Simulation summary

Within PBEsol, tetragonal magnesium cadmium telluride (MgCdTe$_2$) (P4/mmm) (-1% strain applied along the [001] axis) is found to have a minimum optical phonon frequency ω$_{min}$ at the Γ point (imaginary modes negative) of 26.57 cm^-1. Within optB88-vdW, tetragonal Pt-Mn compound PtMn (P4/mmm) (-1% (110) biaxial strain) (remark: not the ground state) is found to have a N(E) within ~0.2 eV of E$_F$ of 0.518 states/eV per atom, a mean Fermi speed of 5.158 10⁵ m/s, a degree of spin polarisation around E$_F$ of -34.57 %, a largest atomic spin magnetic moment of 3.780 μ_B, an E$_{strain}$ of 2.466 meV/atom and a mean in-plane stress (negative in compression) of -2.701 GPa. Experimentally, unstrained PtMn (P4/mmm) has an ordered moment of 4.3 μB (powder, for Mn, 295 K, neutron diffraction). Within PBE, RuCoNi (P21/m) is found to have a magnetization M of 0.48 μB per atom. cubic Be-Pd compound Be$_5$Pd (F$\bar{4}$3m) was studied in PBE, where its N(E) within ~0.2 eV of E$_F$ equals 0.151 states/eV per atom. In4Se3S (P3m1) was studied in PBE+D3(BJ), where its effective mass of electrons equals 0.09 m_0. Within LDA, a sheet of TaWS2Te2 (remark: doubtful) is found to have a work function φ of 5.76 eV. monoclinic hafnium zirconium tin sulfide (HfZrSn$_2$S$_8$) (Pm) was studied in PBE+D3(BJ), where its theoretical direct band gap equals 1.153 eV. InGaSSe (P-6m2) was studied in PBE+D3, where its enthalpy of formation equals -0.59 eV per atom. Within GW (G0W0 from PBEsol), wurtzite magnesium telluride (P6$_3$mc) is found to have a theoretical energy band gap of 3.48 eV. As measured, it has a band gap of 3.49 eV (β, wurtzite, direct). tetragonal Na$_2$SnGeCl$_6$ (P4/mmm) (under 8 GPa pressure) was studied in PBEsol, where its N(E) within ~0.2 eV of E$_F$ equals 0.078 states/eV per atom. tetragonal sodium barium bismuth oxide (NaBa$_4$Bi$_3$O) (I4/mcm) (+2% strain applied along the [001] axis) was studied in PBEsol, where its mean strain normal to the load axis equals -0.614 %. Within LDA, rhombohedral zirconium tungsten carbide (ZrW$_3$C$_4$) (R$\bar{3}$m) is found to have a V/N of 10.6 Å³ per atom. Within r²SCAN, B6PN5 (P31m) is found to have an enthalpy of formation of -0.82 eV per atom. tetragonal strontium hafnium titanium oxide (Sr$_2$HfTiO$_6$) (P4/mmm) (+4.5% (110) biaxial strain) was studied in PET-OMAD-S (machine-learned potential), where its E$_{strain}$ equals 53.26 meV/atom and its mean in-plane stress (negative in compression) equals 13.53 GPa. orthorhombic TiGeO$_4$ (Cmmm) (+1.6% (001) biaxial strain) was studied in PET-OMat-S+D3(BJ) (machine-learned potential), where its E$_{strain}$ equals 5.597 meV/atom and its mean in-plane stress (negative in compression) equals 5.406 GPa. Within PBE, tetragonal scandium niobate (ScNbO$_4$) (P$\bar{4}$m2) (under 4 GPa pressure) is found to have a V/N of 10.6 Å³ per atom. Within MACE-MPA-0+D3(BJ) (machine-learned potential), trigonal indium gallium antimonide (InGaSb$_2$) (P3m1) (remark: without LO-TO splitting) is found to have a highest-frequency Γ mode without LO–TO splitting of 204 cm^-1. Within GFN1-xTB (tight binding), W6CdSiSe6 (P-6) is found to have a N(E) within ~0.4 eV of E$_F$ of 0.115 states/eV per atom. WIrO4 (Pmmm) was studied in PBE, where its N(E) within ~0.4 eV of E$_F$ equals 0.476 states/eV per atom. Within CHGNet 0.3.0+D3(BJ) (machine-learned potential), rhombohedral nickel(II) bromide (NiBr$_2$) (R$\bar{3}$m) (+0.8% (0001) biaxial strain) is found to have an E$_{strain}$ of 0.554 meV/atom and a mean in-plane stress (negative in compression) of 0.485 GPa. Within PET-OMat-S (machine-learned potential), Hf2TiN3 (P2/m) is found to have a V/N of 11.1 Å³ per atom. orthorhombic tungsten molybdenum silicide (W$_2$MoSi$_6$) (C222) (under biaxial strain of +3% in the (001) plane, other dimensions fixed) was studied in PBEsol, where its minimum optical phonon frequency ω$_{min}$ at the Γ point (imaginary modes negative) equals 142.2 cm^-1. Within GFN1-xTB (tight binding), trigonal Ge$_7$Si (P3m1) (-2.25% [11$\bar{2}$0] uniaxial strain, lateral dimensions fixed) (remark: without LO-TO splitting) is found to have a highest-frequency Γ mode without LO–TO splitting of 334 cm^-1. hexagonal delafossite ScCuO$_2$ (-1.6% (0001) biaxial strain) was studied in PET-OMat-S (machine-learned potential), where its V/N equals 12.8 Å³ per atom. Experiment gives unstrained ScCuO2 (P63/mmc) a volume of 12.74 Å³/atom (290 K, diffraction).